Computed values

Mg2Cd3SeTe4 (space group R3m) | MACE-MPA-0 (machine-learned potential) | bulk modulus B 35 GPa
tetragonal Ta-Cu-Al compound TaCu2Al (space group P4/mmm, tetragonal) | PBEsol | electronic density of states near the Fermi level (within about 0.2 eV) 0.480 states/eV per atom | ⟨vF⟩ 5.993 10⁵ m/s
orthorhombic yttrium palladium platinum arsenide (Y2PdPtAs2) (space group Pmc21, orthorhombic) | r2SCAN | volume 20.1 Å^3/atom
trigonal SiC (space group P3m1, trigonal), Cl_C defect (site 2 of 5), substituted fraction x = 1/20 | r2SCAN+D3(BJ)-ATM (remark: doubtful) | net magnetic moment of the simulation cell (spin only) 0.125 μB | largest on-site spin moment 0.002 μB
orthorhombic Y3AsS2(100) surface (space group Immm, orthorhombic), 7.9 Å slab | mBEEF (remark: doubtful: it includes the strain energy of another functional's geometry) | surface formation energy 1.13 J m-2
Fr2NaTlF6 (space group Fm-3m) | PBEsol | elastic stiffness coefficient c44 18.99 GPa | Voigt-Reuss-Hill Poisson ratio ν_VRH 0.283
trigonal TaPtSSe3 (space group P3m1, trigonal), H_i (q = 0) defect, 24-atom supercell | HSE06+D3(BJ) | electronic density of states near the Fermi level (within about 0.4 eV) 0.252 states/eV per atom
tetragonal palladium telluride (Pd4Te) (space group P-421c, tetragonal), (110) face, 15.2 Å slab | vdW-DF3-opt1 | WF 4.81 eV
orthorhombic Fe-Pd-Ni compound Fe6PdNi5 (space group Cmmm, orthorhombic) | PBEsol (remark: without LO-TO splitting) | top zone-centre optical mode 294 cm⁻¹
triclinic BaSc2Se4O12 (space group P-1, triclinic) | HSE06 | calculated largest eigenvalue gap in the neighborhood of the Fermi level 5.638 eV | calculated gap between the highest occupied and lowest unoccupied levels 5.638 eV
cubic Hf-Fe-Pt-Al compound HfFePtAl (space group F-43m, cubic), In_Al defect, substituted fraction x = 1/8 | vdW-DF2 | electronic density of states near the Fermi level (within about 0.4 eV) 0.475 states/eV per atom | electron spin polarization in an energy window around EF 52.74 % | net magnetic moment of the simulation cell (spin only) 7.941 μB | largest on-site spin moment 1.146 μB
trigonal Hf-Zr-V-Bi compound Hf3Zr3VBi2 (space group P31m, trigonal), Va_Zr (q = 0) defect, relative to the pure elements, supercell of 27 atoms | SevenNet-l3i5 (machine-learned potential) | ΔEf 1.56 eV
HfRhCoIn (space group I-4m2), Fe substituting for Co, 1 in 8 | r2SCAN | unit-cell parameter a 4.503 Å | unit-cell edge length c 6.357 Å | average distance from the dopant site to its 8 nearest neighbors 2.752 Å | ΔV/V (per-atom volumes) 0.062 %
trigonal magnesium mercury zinc telluride (Mg2HgZnTe4) (space group P3m1, trigonal), (11-20) face, 6.7 Å slab | PBEsol | surface formation energy 0.27 J m-2
A15 V3Ge (space group Pm-3n, cubic), Cr_Ge defect, Cr doping level: 12.5% | OFR2 | electronic density of states near the Fermi level (within about 0.4 eV) 1.139 states/eV per atom
cubic Sc-Ru-Ni-Zn compound ScRuNiZn (space group F-43m, cubic), Hf_Sc defect, substituted fraction x = 1/8 | r2SCAN | unit-cell parameter a 6.094 Å | average distance from the dopant site to its 8 nearest neighbors 2.637 Å | ΔV/V (per-atom volumes) 0.275 %
monoclinic W2V2S5Te3 (space group Pm, monoclinic) | r2SCAN+D3(BJ) | electronic density of states near the Fermi level (within about 0.4 eV) 0.506 states/eV per atom
TaFe4In (space group F-43m), neutral In vacancy, 24-atom cell, from the pure elements | TPSS (remark: doubtful: it includes the strain energy of another functional's geometry) | ΔEf 3.44 eV
Ti2Pd2Sn (space group R-3m) | PET-OMat-S (machine-learned potential) (remark: without LO-TO splitting) | top zone-centre optical mode 223 cm⁻¹
rocksalt HgS (space group Fm-3m, cubic) | r2SCAN | volume 21.1 Å^3/atom; vs experiment: HgS (F-43m): volume = 25.05 Å³/atom (diffraction)
trigonal WVS3Se (space group P3m1, trigonal), Se_i (q = 0) defect, relative to the pure elements, supercell of 36 atoms | HSE06+D3(BJ) (remark: doubtful: it includes the strain energy of another functional's geometry) | ΔEf 1.37 eV
AlB6P5As2 (space group Cm), neutral Al-on-P antisite (site 2 of 5), 42-atom cell | r2SCAN | mean outward relaxation of the nearest neighbours around the defect 0.155 Å | largest displacement of a host atom 0.404 Å
monoclinic Pd-In-Al compound Pd8InAl2 (space group C2/m, monoclinic) | PBEsol | lowest q = 0 optical phonon frequency ν_opt (minus sign if imaginary) 78.98 cm⁻¹
thortveitite-type Y2Si2O7, Sc_Y defect, Sc doping level: 10% | HSE06 | calculated largest eigenvalue gap in the neighborhood of the Fermi level 6.620 eV | calculated gap between the highest occupied and lowest unoccupied levels 6.620 eV
tetragonal BPSe4 (space group I-4, tetragonal) | PBEsol | ΔEf -0.08 eV atom⁻¹
hexagonal francium manganese bromide (FrMnBr3) (space group P63/mmc, hexagonal) | r2SCAN (remark: not the ground state) | bulk modulus B 15 GPa
TiCu2 (space group P6/mmm), (10-10) surface, 3.6 Å film | PBEsol | surface formation energy 2.34 J m-2
rhombohedral lanthanum iron tin oxide (La2FeSnO6) (space group R-3, rhombohedral), (11-20) face, 5.8 Å slab | HSEsol (remark: not the ground state) | electron affinity χ 3.77 eV
rhombohedral potassium bromide (KBr3) (space group R-3m, rhombohedral), (10-10) face, 10.7 Å slab | PBEsol | electron affinity χ 4.19 eV
Ba2CaIn2Sb4 (space group C2/m) | r2SCAN (remark: doubtful) | electronic density of states near the Fermi level (within about 0.4 eV) 0.229 states/eV per atom
FeNiTe (space group P-3m1), sheet, 1 layer | LDA | ΔEf -0.05 eV atom⁻¹
tetragonal Cs2NbSeCl5 (space group I4mm, tetragonal) | PBEsol | ΔEf -1.62 eV atom⁻¹